Calculated properties

compound & symmetry & system & measured & theory & ΔEf [eV atom⁻¹] \\
\hline
Pt2Te & P63/mmc & - & - & r²SCAN & -0.19 \\
Pb2VO2(SeO3)2Cl & P21 & - & - & r²SCAN & -1.47 \\
Y10Ga3Si3 & P-62m & - & - & r²SCAN+rVV10 & -0.70 \\
CaSnO3 & R-3 & - & - & HSE06 & -2.30 \\
La4Pt3Te & P63/mmc & - & - & r²SCAN & -1.40 \\
CsInI2 & P21/c & - & - & r²SCAN+rVV10 & -1.12 \\
Hg2MoO3(SeO3) & Pbcm & - & - & r²SCAN & -1.21 \\
Ti8Sb & R-3 & - & - & r²SCAN & -0.16 \\
MgGe64 & P-43m & spin-restricted & - & r²SCAN & 0.04 \\
3C-SiC & F-43m & - & formation enthalpy -73.1 kJ/mol (give or take 0.033, at 298 K) & r²SCAN+rVV10 & -0.32 \\
Tl2HfSe3 & P21/m & - & - & r²SCAN+rVV10 & -1.03 \\
CrNbO4 & I41md & - & - & r²SCAN & -2.71 \\
Zn15NiV16O48 & P1 & - & - & r²SCAN+U & -2.15 \\
Sc3MgAg4 & P4/mmm & - & - & r²SCAN & -0.25 \\
La2Hf2O7 & Cmc21 & - & - & HSE06 & -3.62 \\
PbZr3O7 & P21/m & - & - & r²SCAN & -3.23 \\
Ag4ZnSi2S7 & Cc & - & - & HSE06 & -0.55 \\
Rb3Br2Cl & P-3m1 & - & - & r²SCAN+rVV10 & -2.08 \\
Pd3Al2 & Pnma & - & - & r²SCAN & -0.85 \\
cubic CdTe & - & - & formation enthalpy -24 kcal/mol, or -0.52 eV/atom (300 K) & r²SCAN+rVV10 & -0.52 \\
ordered FeGa0.25Al0.75 & Pmmm & - & - & r²SCAN & -0.22 \\
SrMg3Zn12Te16 & I-4m2 & - & - & HSEsol & -0.69 \\
Sc3Sn & P63/mmc & - & - & r²SCAN & -0.51 \\
GeSb4Se7 & P-3m1 & - & - & r²SCAN+rVV10 & -0.25 \\
double perovskite Sr2CuTeO6 & - & - & - & HSE06 & -1.87 \\
Sr2SiTe2Se2 & P21/m & - & - & r²SCAN+rVV10 & -1.42 \\
Sc3Hf2Si4 & Pnma & - & - & r²SCAN & -0.81 \\
GdHgCd2 & Cmcm & - & - & r²SCAN & -0.36 \\
NaFe47Ge16 & I4/mmm & - & - & r²SCAN & -0.04 \\
SmTaB4 & Pbam & - & - & r²SCAN+rVV10 & -0.67 \\
Sr7Cu16ZnO24 & C2 & - & - & r²SCAN+U & -1.49 \\
Hf18Ti9C27O & C2/m & no spin & - & r²SCAN & -1.03 \\